DFT results

With SevenNet-l3i5 (machine-learned potential), we obtain for SrS₂ [Immm] a volume per atom of 26.7 Å³ per atom.

Calculations on CsRbSn2O3 [R-3m] with PBEsol yield a volume per atom of 24.5 Å³ per atom.

With HSE06, we obtain for rhombohedral Ba₂BiTaO₆ a volume per atom of 15.7 Å³ per atom.

Calculations on Cu₂ZnGeSe₃Te [Cm] with PBEsol yield a volume per atom of 22.6 Å³ per atom.

With SCAN, we obtain for YTi₂Rh₃ [P4/mmm] a volume per atom of 16.3 Å³ per atom.

Calculations on ZrTe₂ [R3̄m] with rVV10 yield a volume per atom of 31.8 Å³ per atom.

Calculations on In3AlSb3As [Pmm2] with MACE-MPA-0 (machine-learned potential) yield a volume per atom of 32.5 Å³ per atom.

Calculations on SrCa₂As₂ [P3̄m1] (biaxially strained by +1.2% in the (0001) plane) with r2SCAN yield a volume per atom of 30.9 Å³ per atom.

With r2SCAN, we obtain for CaPb₃Se₄ [Cmmm] a volume per atom of 28.8 Å³ per atom.

With HSE06, we obtain for InGa₂Al₃P₆ [P3m1] a volume per atom of 21.3 Å³ per atom.

With r²SCAN+D3(BJ), we obtain for B19 NbPt (ε_[001] = +1.6%, uniaxial) a volume per atom of 16.1 Å³ per atom.

With r2SCAN, we obtain for Sc₂Co [I4/mcm] a volume per atom of 18.5 Å³ per atom. In the lab, it shows a volume of 19.04 Å³/atom (diffraction).